| Compound | Symmetry | experiment | Theory | Result |
|---|---|---|---|---|
| V<sub>6</sub>Mo<sub>5</sub>Ir | Immm, orthorhombic | - | the bands' velocities (r²SCAN, with PBEsol's spin-orbit correction) | intraband plasma energy at the r2SCAN level 5.59 eV |
| Mg<sub>2</sub>SnSe<sub>4</sub> | Pnma, orthorhombic | - | r²SCAN+rVV10 | modulus of elasticity in shear 24 GPa; Young's modulus E 61 GPa |
| NaCaBO<sub>3</sub> | Pc, monoclinic | - | r²SCAN | cell volume per atom 11.9 Å3/atom |
| M'-type YTaO<sub>4</sub> | - | - | Boltzmann equation in r²SCAN | fractional contribution of intermode tunnelling to κ<sub>ph</sub> at T = 300 K from the phonon Boltzmann equation in r2SCAN 5.07 %; ratio of largest to smallest principal lattice thermal conductivity at 300 K from the phonon Boltzmann equation at the r²SCAN level 1.67; lattice thermal conductivity along the least conductive direction at 300 K (BTE, r2SCAN) 4.72 W/m·K; mean relative spectral width of the phonon modes at 300 K from Boltzmann transport theory at the r²SCAN level 1.86 %; directionally averaged lattice contribution to the thermal conductivity at 300 K (DFT, r2SCAN) 6.52 W/m·K |
| SmB3O6 | C2/c | volume = 10.00 Å³/atom (diffraction) | HSE06 | cell volume per atom 9.9 Å3/atom |
| ZnAl<sub>2</sub>GeN<sub>4</sub> | I-42m, tetragonal | - | ensemble Monte Carlo (on r²SCAN's valleys corrected by HSE06) | (v<sub>peak</sub> − v<sub>d</sub>(2E_peak))/v<sub>peak</sub> for electrons 14 %; peak drift velocity v<sub>p</sub> of electrons 2.47 10⁷ cm/s; field strength at which the electron drift velocity rises to 90% of its maximum 160 kV/cm; longitudinal electron mobility (∥ E, Monte Carlo) 1200 cm²/(V s); mean electron energy ⟨E⟩ (F = 100 kV/cm) 0.084 eV; electron ⟨v⟩ over the first 50 nm travelled at F = 100 kV/cm 1.81 10⁷ cm/s |
| NiRh<sub>2</sub> | Pnma, orthorhombic | - | r²SCAN | ρ 11.34 g/cm3; energy relative to competing phases 37 meV atom⁻¹; cohesive energy (E<sub>coh</sub>) 5.14 eV/atom; density of states at the Fermi level 1.15 per eV per atom |
| B2 MgPd(110) surface | - | - | r²SCAN | workfunction 4.12 eV |
| UNi<sub>2</sub>Si<sub>2</sub>(103) surface | I4/mmm, tetragonal | - | r²SCAN | workfunction 3.94 eV |
| BaCu<sub>4</sub>O<sub>4</sub> | P4/nbm, tetragonal | - | r²SCAN | E<sub>p</sub>,mid/E<sub>p</sub>,max of the three principal plasma energies 1; integrated solar absorptance A<sub>sol</sub> of an optically flat surface 79 %; T<sub>vis</sub> (daylight, 10 nm thick film) 77 %; −Re(ε)/Im(ε) at a wavelength of 633 nm 0.00; reflectance at 633 nm 21 %; reflectance contrast between polarisations at 633 nm 6 points |
| AlVO<sub>3</sub> | R-3, rhombohedral | - | r²SCAN+U with independent particles and r²SCAN+U's gap | independent-particle electronic dielectric constant 4.69; absorption coefficient at 589 nm 6.10 per μm; theoretical maximum solar cell efficiency for a film 50 nm thick 8.2 % |
| AcAu3 | P63/mmc | - | r²SCAN, from the Fermi surface | ⟨ω<sub>p</sub>⟩ 4.06 eV |